Calculated properties

| Crystal | Space group | System | Theory | Remark | Result | experiment |
|---|---|---|---|---|---|---|
| WHfTe3S | Cm | - | rVV10 | - | density of states within about 0.4 eV of the Fermi energy 0.626 states/eV per atom; modulus of rigidity (Hill average) 20.17 GPa; E_Hill 51.43 GPa; max. Γ phonon freq. (computed cell) 328.3 cm⁻¹; Poisson's ratio (Voigt–Reuss–Hill average) 0.275 | - |
| Ca4O3F2 (001) | C2/m | 14.3 Å thick film | HSE06 | - | theoretical band gap 5.15 eV | - |
| CsScCdCl6 | P312 | - | r2SCAN+SOC | doubtful: it includes the strain energy of another functional's geometry | ΔE_f -2.09 eV atom⁻¹ | - |
| Ir3Co | P-6m2 | - | PBEsol | - | total magnetic moment per atom 0.50 μB per atom | - |
| CaPtP (11-20) | P6_3/mmc | 6.0 Å thick film | r2SCAN+SOC | - | WF 3.91 eV | - |
| HfTi2Te6 | P-31m | 2D slab, 4 layers thick | HISS | - | theoretical band gap 0.00 eV | - |
| CsCNSe (010) | Pnma | 15.9 Å thick film | EV93 | - | ionization potential 4.73 eV | - |
| Ca5AuSi2 | Fmmm | Hf_Ca (site 2 of 3), substitution level 1/20 | r2SCAN+rVV10+SOC | - | density of states within about 0.4 eV of the Fermi energy 0.523 states/eV per atom | - |
| ordered K0.5Na0.5TaO3 | Amm2 | neutral Na_K, 40-atom cell, chemical potentials of the pure elements | LDA | doubtful: it includes the strain energy of another functional's geometry | E_form 0.57 eV | - |
| Co3AgCu | Pm | - | PBEsol | - | density of states within about 0.4 eV of the Fermi energy 1.061 states/eV per atom; spin polarization around the Fermi energy -69.76 %; highest spin magnetic moment among all atomic sites 1.739 μ_B | - |
| Zr3AlS | Cmcm | neutral S_Al, 30-atom cell, chemical potentials of the pure elements | HSE06 | doubtful: it includes the strain energy of another functional's geometry | E_form -1.39 eV | - |
| CuSnSb | P3m1 | - | PBEsol | without LO-TO splitting | highest-frequency Γ mode without LO–TO splitting 192 cm⁻¹ | - |
| MnPdS2 | R-3m | - | PBEsol | - | density of states within about 0.2 eV of the Fermi energy 0.569 states/eV per atom; average Fermi velocity 3.051 10⁵ m/s; spin polarization around the Fermi energy 35.97 %; highest spin magnetic moment among all atomic sites 1.940 μ_B | - |
| Y2AgAl8 | P4/mmm | neutral v_Al (site 1 of 3), 33-atom cell, chemical potentials of the pure elements | r²SCAN | - | E_form 1.10 eV | - |
| Hf3B2Bi | P6_3/mmc | - | r²SCAN | - | lattice parameter a 3.486 angstrom; unit-cell edge length c 20.02 angstrom | - |
| Ti2SiGe3 | Pm | - | r²SCAN | doubtful: the average over energy may be far from the value at the Fermi level itself, and can even change the other way | density of states within about 0.4 eV of the Fermi energy 0.326 states/eV per atom | - |
| ordered In0.5Al0.5As | Amm2 | neutral Al_As (next to 1 Al, 1 As and 2 In), 48-atom cell, chemical potentials of the pure elements | PBEsol | - | E_form 0.02 eV | - |
| Mg4ZrAg5 (101) | P4/mmm | 12.4 Å thick film | HSE12s | - | WF 3.77 eV | - |
| Zr2TaC2N | P3m1 | - | HSE06 | - | density of states within about 0.2 eV of the Fermi energy 0.238 states/eV per atom | - |
| ordered GeS0.5Se0.5 | Cm | - | HISS | - | theoretical maximum bandgap in the neighbourhood of the Fermi energy 0.563 eV; theoretical HOMO-LUMO gap 0.563 eV | GeS0.5Se0.5 (alloy, Pnma): band gap 1.28 eV (optical absorption) |
| Sn3Sb6Te11Se | Cm | - | LDA | doubtful: the gap is so narrow that the bands may be inverted | reciprocal of the direction-averaged inverse hole effective mass 0.129 m_0 | - |
| Nb14WRh | Cmmm | neutral W_Nb (site 4 of 6), 32-atom cell, chemical potentials of the pure elements | LDA | doubtful: it includes the strain energy of another functional's geometry | E_form 0.32 eV | - |
| ZrTaRu | - | (110) film, about 11 Å thick | LDA | - | theoretical band gap 0.00 eV | - |
| Y8GaSe4S3 | R-3m | I_Se (site 2 of 2), substitution level 1/8 | r²SCAN | - | density of states within about 0.4 eV of the Fermi energy 0.351 states/eV per atom | - |
| LiRaAgAs2 | I-4m2 | Sb_As, substitution level 1/10 | HSE06 | - | density of states within about 0.4 eV of the Fermi energy 0.092 states/eV per atom | - |
| Ag2Te2Se (100) | C2/m | 13.8 Å thick film | TASK | - | WF 4.95 eV | - |
| LaUAs2 | P4/mmm | - | PBEsol+SOC | - | density of states within about 0.2 eV of the Fermi energy 1.639 states/eV per atom; highest spin magnetic moment among all atomic sites 1.839 μ_B; largest magnitude of the atomic orbital moment μ_L 3.275 μ_B | - |
| wurtzite MgSe | P63mc | Zr substituting for Mg, 1 in 36 | r2SCAN0 | - | theoretical maximum bandgap in the neighbourhood of the Fermi energy 2.790 eV; theoretical HOMO-LUMO gap 1.922 eV; total magnetization of the cell 2 μ_B; highest spin magnetic moment among all atomic sites 1.281 μ_B | undoped MgSe (zincblende, F-43m): band gap 4.0 eV |
| CoPdNi2 (110) | P4/mmm | 5.4 Å thick film | PBEsol | - | surface energy 2.37 J/m^2 | - |
| CdZn5SSe5 | Cm | - | DD-r2SCANH | - | theoretical maximum bandgap in the neighbourhood of the Fermi energy 2.812 eV; theoretical HOMO-LUMO gap 2.812 eV | - |
| Ti3RhCo5Ir3 | P2/m | - | PET-OMat-S (machine-learned potential) | - | mean atomic volume 12.8 Å3/atom | - |
| Zr2Ir3PtSi4 | P-4m2 | neutral v_Ir (5-fold site), periodic cell with 40 atoms | vdW-DF2 | - | density of states within about 0.4 eV of the Fermi energy 0.409 states/eV per atom | - |